BaIn2 [P4/nmm], -1.5% uniaxial strain along [110]
functional: PBEsol
remark: doubtful: the k-mesh, or the interpolation on it, may be too coarse
unit-cell parameter a: 4.893 Å
length of lattice vector c: 8.248 Å
average nearest-neighbor distance ⟨d_NN⟩: 3.221 Å
shortest In nearest-neighbour distance: 3.062 Å
maximum distance from In to its first-shell neighbors: 3.062 Å
mean lateral strain ε_lat: 0.339 %

TaN [P-62m], -3% biaxial strain in the (0001) plane
functional: PBEsol
unit-cell parameter a: 5.027 Å
length of lattice vector c: 2.948 Å
ρ: 15.05 g cm⁻³
average nearest-neighbor distance ⟨d_NN⟩: 2.044 Å
shortest N nearest-neighbour distance: 2.001 Å
maximum distance from N to its first-shell neighbors: 2.131 Å
experiment: unstrained TaN (ε, hexagonal, P-62m): a = 5.191, c = 2.906 Å, density 13800 kg/m³

SrCaSn2O6 [Fm-3m], at 7.5 GPa
functional: r2SCAN
unit-cell parameter a: 7.983 Å
ρ: 6.020 g cm⁻³
average nearest-neighbor distance ⟨d_NN⟩: 2.161 Å
shortest Ca nearest-neighbour distance: 2.822 Å
maximum distance from Ca to its first-shell neighbors: 2.822 Å
ΔV/V: -3.957 %

PbGe7 [P3m1], external pressure of 4 GPa
functional: PBEsol
unit-cell parameter a: 4.014 Å
length of lattice vector c: 13.41 Å
ρ: 6.353 g cm⁻³
average nearest-neighbor distance ⟨d_NN⟩: 2.447 Å
shortest Pb nearest-neighbour distance: 2.599 Å
maximum distance from Pb to its first-shell neighbors: 2.653 Å

Ni3Cu3Sn2 [Pmm2], under biaxial strain of +2.4% in the (001) plane
functional: LDA
unit-cell parameter a: 4.295 Å
lattice parameter b: 5.421 Å
length of lattice vector c: 4.427 Å
ρ: 9.732 g cm⁻³
average nearest-neighbor distance ⟨d_NN⟩: 2.530 Å
shortest Ni nearest-neighbour distance: 2.539 Å

Cu2MnGeO4 [Pc]
functional: PBE+U
unit-cell parameter a: 5.259 Å
lattice parameter b: 5.789 Å
length of lattice vector c: 9.055 Å
lattice parameter β (conventional cell): 124.7 degrees

Ti4CN3 [Cmmm], [001] axis strained uniaxially by +0.8%
functional: PBE
unit-cell parameter a: 6.026 Å
lattice parameter b: 8.536 Å
length of lattice vector c: 3.041 Å
ρ: 5.213 g cm⁻³
average nearest-neighbor distance ⟨d_NN⟩: 2.127 Å
shortest C nearest-neighbour distance: 2.113 Å

Sr4HfMn3O12 [Cmmm]
functional: PBE+U
unit-cell parameter a: 7.833 Å
lattice parameter b: 15.65 Å
length of lattice vector c: 4.016 Å

Ga2PAs [Cm], under biaxial strain of -1% in the (100) plane
functional: r2SCAN
unit-cell parameter a: 13.06 Å
lattice parameter b: 3.890 Å
length of lattice vector c: 11.00 Å
ρ: 4.822 g cm⁻³
average nearest-neighbor distance ⟨d_NN⟩: 2.372 Å
shortest P nearest-neighbour distance: 2.350 Å

NaLiVO2 [Pm]
functional: PBE
unit-cell parameter a: 5.175 Å
lattice parameter b: 2.956 Å
length of lattice vector c: 8.173 Å
ρ: 2.998 g cm⁻³
average nearest-neighbor distance ⟨d_NN⟩: 2.075 Å
lattice parameter β (conventional cell): 90.38 degrees

Hf3Zr2S10, 2D sheet, uniaxially strained by +1% along a shortest lattice vector
functional: r2SCAN
unit-cell parameter a: 3.696 Å
lattice parameter b: 31.63 Å
average nearest-neighbor distance ⟨d_NN⟩: 2.547 Å
separation of the outermost nuclei along the surface normal: 2.879 Å
shortest Hf nearest-neighbour distance: 2.536 Å
maximum distance from Hf to its first-shell neighbors: 2.552 Å

In3GaBi4 [Pmm2], under biaxial strain of +1.2% in the (100) plane
functional: PBEsol
unit-cell parameter a: 4.775 Å
lattice parameter b: 9.789 Å
length of lattice vector c: 4.885 Å
ρ: 9.091 g cm⁻³
average nearest-neighbor distance ⟨d_NN⟩: 3.067 Å
shortest Bi nearest-neighbour distance: 3.032 Å

Cs4TiGeCl12 [R-3m], at 4 GPa
functional: PBE
unit-cell parameter a: 6.942 Å
length of lattice vector c: 33.98 Å
ρ: 3.784 g cm⁻³
average nearest-neighbor distance ⟨d_NN⟩: 2.585 Å
shortest Cl nearest-neighbour distance: 2.320 Å
maximum distance from Cl to its first-shell neighbors: 2.346 Å

Li4CrMn3O8 [P-1]
functional: PBE+U
unit-cell parameter a: 5.756 Å
lattice parameter b: 5.838 Å
length of lattice vector c: 6.061 Å

ZrTiPd2Si4 [Pm], +1% biaxial strain in the (100) plane
functional: r2SCAN
unit-cell parameter a: 4.931 Å
lattice parameter b: 3.572 Å
length of lattice vector c: 7.219 Å
ρ: 6.070 g cm⁻³
average nearest-neighbor distance ⟨d_NN⟩: 2.453 Å
shortest Ti nearest-neighbour distance: 2.576 Å

Fe4Ni [Fmmm]
functional: LDA
unit-cell parameter a: 2.808 Å
lattice parameter b: 3.836 Å
length of lattice vector c: 19.23 Å
ρ: 9.044 g cm⁻³
average nearest-neighbor distance ⟨d_NN⟩: 2.375 Å
shortest Ni nearest-neighbour distance: 2.374 Å

TiAl [P4/nmm], [110] axis strained uniaxially by +2%
functional: PBEsol
unit-cell parameter a: 2.957 Å
length of lattice vector c: 7.395 Å
ρ: 3.844 g cm⁻³
average nearest-neighbor distance ⟨d_NN⟩: 2.737 Å
shortest Ti nearest-neighbour distance: 2.737 Å
maximum distance from Ti to its first-shell neighbors: 2.957 Å
experiment: unstrained TiAl (P4/mmm): density 3.9 g/cm³

Ca2CoGaO5 [Ima2]
functional: PBE+U
unit-cell parameter a: 14.84 Å
lattice parameter b: 5.659 Å
length of lattice vector c: 5.321 Å

PtPdTe2Se2 [Pm], at 0.5 GPa
functional: PBE
unit-cell parameter a: 5.050 Å
lattice parameter b: 3.951 Å
length of lattice vector c: 6.852 Å
ρ: 8.680 g cm⁻³
average nearest-neighbor distance ⟨d_NN⟩: 2.614 Å
shortest Se nearest-neighbour distance: 2.577 Å

Pb2ZrSnO6 [Pmm2]
functional: LDA
unit-cell parameter a: 4.074 Å
lattice parameter b: 8.111 Å
length of lattice vector c: 4.161 Å
ρ: 8.701 g cm⁻³
average nearest-neighbor distance ⟨d_NN⟩: 2.114 Å
d_min(Pb–any atom): 2.516 Å

Ag2CuSn [Pmn21], -3.6% biaxial strain in the (001) plane
functional: PBEsol
unit-cell parameter a: 4.456 Å
lattice parameter b: 4.806 Å
length of lattice vector c: 6.177 Å
ρ: 9.991 g cm⁻³
average nearest-neighbor distance ⟨d_NN⟩: 2.771 Å
shortest Cu nearest-neighbour distance: 2.767 Å

beta-Si3N4 [P63/m], at 4 GPa
functional: PBEsol
unit-cell parameter a: 7.585 Å
length of lattice vector c: 2.897 Å
ρ: 3.228 g cm⁻³
average nearest-neighbor distance ⟨d_NN⟩: 1.728 Å
shortest Si nearest-neighbour distance: 1.725 Å
maximum distance from Si to its first-shell neighbors: 1.733 Å
experiment: Si3N4 (P63/m) at ambient pressure: a = 7.604, c = 2.906 Å (295 K, diffraction); Si3N4 (β, P63/m) at ambient pressure: density 3.1 g/cm³ (ceramic, hot-pressed)

Hg2STe [P3m1]
functional: PBEsol
unit-cell parameter a: 4.381 Å
length of lattice vector c: 7.210 Å
ρ: 7.771 g cm⁻³
average nearest-neighbor distance ⟨d_NN⟩: 2.618 Å
shortest Te nearest-neighbour distance: 2.773 Å
maximum distance from Te to its first-shell neighbors: 2.819 Å

Ti2IrPdSi4 [Pm], under biaxial strain of -3% in the (001) plane
functional: r2SCAN
unit-cell parameter a: 4.632 Å
lattice parameter b: 3.780 Å
length of lattice vector c: 6.689 Å
ρ: 7.301 g cm⁻³
average nearest-neighbor distance ⟨d_NN⟩: 2.431 Å
shortest Si nearest-neighbour distance: 2.365 Å